GaN: GaN with 3 Be and 2 H added, and 3 Ga removed, in charge state −1, structure f7a833 / our DFT code (PBEsol) / E − E<sub>start</sub> -1.50 eV
DyZrSb in I4/mmm, no. 139 / r2SCAN+rVV10 (remark: 4f moments left out; the magnetic order is undecided) / magnetization M 0.05 Bohr magnetons per atom
Ag<sub>2</sub>Cd<sub>3</sub>Cl<sub>8</sub> in R-3m, no. 166 / r2SCAN+rVV10 / theoretical band gap 0.10 eV
magnesium-doped CuGaO<sub>2</sub> containing 25 mol% CuAlO<sub>2</sub>, with a dopant concentration of 10^16.7 cm⁻³, after growth in 10^−2 bar of hydrogen at 1100 °C, copper share 1 and anion share 0.6 followed by annealing at 775 °C / VASP (PBEsol with hybrid band edges) (remark: hydrogen from H2 or its compound with the anion, whichever gives it the lower chemical potential) / log10 of the compensating charge concentration in cm⁻³ 18.2
SrRh(10-10) surface in P6<sub>3</sub>/mmc, no. 194 / r²SCAN / E<sub>surf</sub> 0.72 J m-2
ZnSe containing 10^15.9 Li atoms/cm³, grown at 700 °C and anion richness 1 (0 = anion-poor, 1 = anion-rich) / HSE (33% exact exchange) / acceptor ionization energy 0.0820 eV
LiMgI<sub>3</sub> in R-3, no. 148 / r2SCAN+rVV10 / volume 31.2 A^3/atom
MgRh<sub>2</sub>Ge in Fm-3m, no. 225 / PBEsol / mass per unit volume 9.15 g/cm^3 / density of states at the Fermi level 0.30 per eV per atom
calcium indate in Fd-3m, no. 227, H at an interstitial site (H<sub>i</sub>) / a hydrogen-like model (on r2SCAN's band mass) / DD-RSH-CAM donor ionization energy 0.05 eV / distance of the deepest charge transition level from the closer band edge, calculated with DD-RSH-CAM 0.05 eV
alpha-potassium fluorotantalate / HSE06 / theoretical band gap 7.96 eV
ZnTeO<sub>4</sub> in P2<sub>1</sub>/c, no. 14 / HSE06 / theoretical band gap 2.51 eV
BaCa(NO<sub>3</sub>)<sub>4</sub> in I-4, no. 82 / r²SCAN / volume 13.3 A^3/atom
4H-SiC sample with 10^19.5 aluminum impurity atoms per cubic centimeter, grown at an anion share of 1 and a temperature of 2000 °C / HSE06 defect energies in mass action / common logarithm of the number of holes per cubic centimeter 18.31 / log10 of the compensating charge concentration in cm⁻³ 15.5 / log10 of the solubility limit in cm⁻³ 20.08 / dopant supersaturation -0.479 eV
orthorhombic BaF2 in Pnma / r²SCAN / magnetization M 0.00 Bohr magnetons per atom
ilmenite-type TiSnO3 in R-3 / HSE06 / theoretical band gap 1.92 eV; vs lab value: band gap = 1.82 eV (powder, diffuse reflectance)
cesium niobate in P-1, no. 2 / Slack's formula on r2SCAN+rVV10's elastic constants / κ<sub>lat</sub> at 300 K from Slack's equation 0.6 W/m·K
PtBeSi in Pnma, (201) surface / r²SCAN / workfunction 4.56 eV
LiReO<sub>2</sub>F<sub>4</sub> in P-42<sub>1</sub>m, no. 113 / r2SCAN+rVV10 / STH level depth 3.03 eV / self-trapping energy for holes 1.04 eV / hole polaron hopping barrier 0.34 eV
RbBeVO<sub>4</sub> in F-43m, no. 216 / PBE0 / formation enthalpy -2.58 eV per atom
lithium antimonate in Pnna, no. 52 / r²SCAN / volume 10.8 A^3/atom; vs lab value: volume = 10.78 Å³/atom (diffraction)
Rb<sub>2</sub>Pt<sub>3</sub>Tl<sub>5</sub> in P6/mmm, no. 191 / r²SCAN / decomposition energy (negative if stable) 8 meV/atom / density of states at the Fermi level 0.31 per eV per atom
PbSbO<sub>2</sub>Cl in I4mm, no. 107 / rev-vdW-DF2 / theoretical band gap 1.69 eV
tetragonal DyNi2Ge2 in I4/mmm, No. 139 / r²SCAN / mass per unit volume 8.94 g/cm^3 / decomposition energy (negative if stable) -43 meV/atom / density of states at the Fermi level 0.60 per eV per atom
RbIF in I4/mmm, no. 139, H at an interstitial site (H<sub>i</sub>) / r2SCAN+rVV10, against HSE06's band edges / deepest defect level measured from the nearest band edge 0.90 eV / donor energy level below the bottom of the conduction band 0.90 eV / H<sub>i</sub> acceptor level above the VBM 2.23 eV